Calculated properties

Calculations on AuMnZrS$_4$ (Imma, #74) with HSE06 yield a magnetic moment of 0.57 μ_B/atom.
With PBEsol, we obtain for KSmO2 (R-3m) (+1.5% uniaxial strain along [11-20]) a magnetic moment of 1.25 μ_B/atom.
With PBEsol, we obtain for Ta$_5$Mn$_4$Co (P4/mmm, #123) (remark: doubtful) a magnetic moment of 0.15 μ_B/atom.
Calculations on Sr$_3$Cr$_2$S$_8$ (R$\bar{3}$m, #166) with PBEsol yield a magnetic moment of 0.15 μ_B/atom.
With PBEsol, we obtain for Fe$_2$Co$_2$In (R$\bar{3}$m, #166) a magnetic moment of 1.59 μ_B/atom.
Calculations on FePt$_6$Au (P4/mmm, #123) with LDA yield a magnetic moment of 0.52 μ_B/atom.
Calculations on ZrTa$_2$TiO$_8$ (P2/m, #10) (under 7.5 GPa) with r2SCAN yield a magnetic moment of 0.16 μ_B/atom.
With vdW-DF-C09, we obtain for Ti$_2$PtAl$_3$ (P6$_3$/mmc, #194) a magnetic moment of 0.12 μ_B/atom.
With HSE06, we obtain for Co$_3$Ni$_5$ (Pmm2, #25) a magnetic moment of 1.32 μ_B/atom.
With WC, we obtain for CrO (P42/mmc) (-0.8% biaxial strain in the (001) plane) a magnetic moment of 0.00 μ_B/atom.
Calculations on Mn$_4$FePtNi$_4$ (P4/m, #83) with AM05 yield a magnetic moment of 2.05 μ_B/atom.
Calculations on Sc6IrCo5 (Cmmm) (+4.5% uniaxial strain along [001]) with PBEsol yield a magnetic moment of 0.02 μ_B/atom.
Calculations on RuCuAl (Imma, #74) with PBEsol yield a magnetic moment of 0.16 μ_B/atom.
Calculations on HfCo2Sn (P42/mmc) (spins ferromagnetic) with MVS (remark: doubtful) yield a magnetic moment of 0.50 μ_B/atom. In the lab, HfCo2Sn (Fm-3m) shows a net moment of 0.502 μB/atom (or 2.15 when corrected for impurity phases, extrapolated to 0 K, by SQUID magnetometry, on an arc-melted, annealed sample).
Calculations on Mn4N (Pm-3m) with HSE06 yield a magnetic moment of 2.66 μ_B/atom. When Mn4N (Pm-3m) is measured, the saturation moment per atom is 0.2 μB (0 K).
With r2SCAN, we obtain for Ag2CoNiAl4 (P4mm) a magnetic moment of 0.09 μ_B/atom.
With LDA, we obtain for Y2CoNi4Si3 (P-4m2) a magnetic moment of 0.18 μ_B/atom.
Calculations on ScIrCoGe (F$\bar{4}$3m, #216) (under 15 GPa) with optB88-vdW yield a magnetic moment of 0.25 μ_B/atom.
With vdW-DF-cx, we obtain for NbCoSe$_2$ (P$\bar{4}$m2, #115) ((001)-plane biaxial strain: +3.6%, cell clamped out of plane) a magnetic moment of 0.12 μ_B/atom.
Calculations on Sc$_2$IrCrO$_8$ (Cmmm, #65) with r2SCAN yield a magnetic moment of 0.25 μ_B/atom.
With PBEsol, we obtain for D019 WCo$_3$ (P6$_3$/mmc, #194) (-1.2% isotropic strain within the (0001) plane) a magnetic moment of 0.18 μ_B/atom.
Calculations on Ti$_2$Ir$_2$Co$_2$ZnAl (P$\bar{4}$m2, #115) with PBEsol+SOC yield a magnetic moment of 0.13 μ_B/atom.
With r2SCAN, we obtain for MgCr2Cl6 (C2/m) a magnetic moment of 0.89 μ_B/atom.
Calculations on Mg2Co2CuO5 (Amm2) with r2SCAN yield a magnetic moment of 0.47 μ_B/atom.
With HISS, we obtain for Hf3VRh4 (I4/mmm) (on the lattice of Nb3VRh4) a magnetic moment of 0.38 μ_B/atom.
Calculations on HfZr$_2$CrN$_4$ (C2, #5) with PBEsol yield a magnetic moment of 0.29 μ_B/atom.
Calculations on ScMn$_3$Pd$_{12}$ (P4/mmm, #123) with r2SCAN yield a magnetic moment of 0.91 μ_B/atom.
Calculations on Ir$_3$Co (I4/mmm, #139) (-1% [001] uniaxial strain) with HSE12s yield a magnetic moment of 0.73 μ_B/atom.
Calculations on CsNiO$_2$ (Cmcm, #63) (FM) with r2SCAN yield a magnetic moment of 0.25 μ_B/atom.
Calculations on NpBr$_3$ (neptunium(III) bromide) (P6$_3$/m, #176) (+2.4% isotropic strain within the (0001) plane) with HSE03 yield a magnetic moment of 1.00 μ_B/atom.
With PBEsol, we obtain for HfV (Pm$\bar{3}$m, #221) (parallel magnetic moments) a magnetic moment of 0.94 μ_B/atom.
With TASK, we obtain for Cs$_2$RbMnO$_4$ (Imm2, #44) (++− spin pattern) a magnetic moment of 0.08 μ_B/atom.